[the study of a defect (r2SCAN+rVV10, against HSE06's band edges)] triclinic ordered Sb2Se2.25S0.75 (space group P-1), platinum-for-antimony substitution: defect formation energy (DFE) with EF at the center of the band gap, under defect-favoring growth conditions = 1.08 eV
[r²SCAN] Fe4Co5 (space group I4/mmm): maximum local moment m_max = 2.96 μB, net magnetization = 2.36 T, abs(P(EF)) = 58 %, ferromagnetic stabilization energy relative to the lowest competing magnetic order = 225 meV per magnetic atom
[r²SCAN] rhombohedral Zr3O (space group R-3c), interstitial helium atom: He–host binding energy for a single guest atom = -2.46 eV, ΔV_rel(He_i) = 5.6 Å^3, change in the cell's net magnetic moment due to a single helium interstitial = 0.00 μB
[r2SCAN+U] BaMnF4 (space group Cmc21): shear modulus G = 24 GPa, Young's modulus E = 62 GPa
[r2SCAN+rVV10] monoclinic Tl2Pb2Te3 (space group C2/c): average volume per atom = 36.4 Å³ per atom
[r²SCAN] orthorhombic CaPdIn (101) (space group Pnma) (remark: on (101), S next to Ca, H to Pd): energy barrier for H2S dissociation from the molecularly adsorbed state (r²SCAN) = 0.10 eV, r2SCAN energy of H2S fragments coadsorbed on neighboring sites = -1.73 eV, transition-state energy ETS for dissociative adsorption of H2S (r²SCAN) = -0.544 eV
[r²SCAN] tetragonal MnFe4SiB2 (space group I4/mcm): maximum local moment m_max = 2.59 μB, net magnetization = 1.63 T, abs(P(EF)) = 18 %, ferromagnetic stabilization energy relative to the lowest competing magnetic order = 53 meV per magnetic atom; vs measured: MnFe4SiB2 (alloy, tetragonal Cr5B3 type, I4/mcm): saturation moment per atom 1.065 μB (5 K, SQUID magnetometry)
[r2SCAN+rVV10] triclinic CsSnTeSe2 (100) (space group P-1): surface energy = 0.23 J m-2
[r2SCAN+U ΔSCF, scaled to measurement] double perovskite La2MgSnO6: estimated energy of the first Ce³⁺ 4f–5d absorption band = 4.13 eV
[r²SCAN] orthorhombic Mn5Fe (space group Cmmm): formation energy from the elements = 0.05 eV per atom
[r²SCAN] CaPt3Al2 (space group P6/mmm): magnetic moment = 0.00 μB/atom
[r²SCAN] perovskite gadolinium nickelate (121) (space group Pnma): adsorption energy of OH calculated with the r²SCAN functional = -0.79 eV, adsorption energy of OOH calculated with the r²SCAN functional = 2.52 eV, OH adsorption energy minus OOH adsorption energy with the r2SCAN meta-GGA functional = -3.312 eV
[r²SCAN] orthorhombic Gd2Co2Al (001) (space group Immm): electron work function = 2.19 eV
[r2SCAN+rVV10] CsNiCl3-type cesium cadmium tribromide: formation energy from the elements = -1.50 eV per atom; vs measured: formation enthalpy -743 kJ/mol (powder, 298.1 K, solution calorimetry)
[RPBE] orthorhombic Fe3Sn (001) (space group Pmmn): RPBE ΔE_ads(*O) = -0.297 eV
[HSE] yavapaiite-type BaTi(PO4)2: computed lowest direct bandgap = 4.50 eV